formula & symmetry & functional & ΔH_f [eV atom⁻¹] & expt. \\
\hline
YPd₅Ge & P4/mmm, tetragonal & r²SCAN & -0.75 & - \\
HfTi₄Bi & C2/m, monoclinic & r²SCAN & -0.12 & - \\
Pu2Cl2F3 & C2/m & r2SCAN+U & -3.39 & - \\
YPt₂Si₂ & I4/mmm, tetragonal & r²SCAN & -1.09 & - \\
MgNi₃B₂ & P6₄22, hexagonal & r²SCAN & -0.39 & - \\
FeAmI₆ & C2/m, monoclinic & r2SCAN+U+rVV10 & -0.75 & - \\
LaFeRhP₂ & I4̄m2, tetragonal & r²SCAN & -1.03 & - \\
SrLaRu₂Si₂ & P4mm, tetragonal & r²SCAN & -0.73 & - \\
La6Ag5Sn & Immm & r²SCAN & -0.36 & - \\
BaPb₂O₂S & P2₁/m, monoclinic & r2SCAN+rVV10 & -1.67 & - \\
Ca₂NiGa₃ & Cm, monoclinic & r²SCAN & -0.51 & - \\
Rb₆Zn₄Sn₅S₁₇ & I4̄m2, tetragonal & r2SCAN+rVV10 & -0.97 & - \\
Cu₃Au & P6₃/mmc, hexagonal & r²SCAN & -0.03 & Cu3Au (Pm-3m): formation enthalpy -29 kJ/mol, or -0.074 eV/atom (320 K) \\
Y₂Rh₅Zn₂In & P4/mbm, tetragonal & r²SCAN & -0.66 & - \\
CaAgAuIn & F4̄3m, cubic & r²SCAN & -0.49 & - \\
Rb₃PaV₂Te₆ & C2/m, monoclinic & r2SCAN+rVV10 & -1.02 & - \\
CsTlI4 & P21/c & r2SCAN+rVV10 & -0.85 & - \\
Ti₂PtN & Cmcm, orthorhombic & r²SCAN & -1.45 & - \\
Hg5I2 & C2/m & r2SCAN+rVV10 & -0.15 & - \\
ZnCrSiO₅ & P1̄, triclinic & r2SCAN+U & -2.31 & - \\
Lu₃PtAl₃Si₂ & P6̄2m, hexagonal & r²SCAN & -0.93 & - \\
Co₅Ni₃ & Cmmm, orthorhombic & r²SCAN & 0.00 & - \\
CsKNaAs & P-3m1 & r2SCAN+rVV10 & -0.51 & - \\
CsRh(HF₂)F₄ & P1̄, triclinic & r²SCAN & -2.08 & - \\